With optB86b-vdW, we obtain for rhombohedral MgBi2Te4 (space group R-3m, rhombohedral) a ΔE_f of -0.41 eV/atom.
With PET-OMat-S (machine-learned potential), we obtain for rhombohedral GaAl2B2N5 (space group R3m, rhombohedral) (remark: without LO-TO splitting) an ω_max(Γ) of 1156 cm-1.
As measured, unstrained VPt3 (I4/mmm) has a volume of 14.36 Å³/atom (diffraction). With hybrid DFT (HSE06), we obtain for D022 VPt3 ((100) in-plane biaxial strain of +1%) a cell volume per atom of 15.0 Å³/atom.
With PBEsol+DMFT, we obtain for hexagonal LiVI3 (space group P63/mmc, hexagonal) (remark: not the ground state) a long-time d-shell moment in the paramagnet (maximum over sites) of 3.001 Bohr magnetons and a largest instantaneous d-electron local moment of 3.093 Bohr magnetons.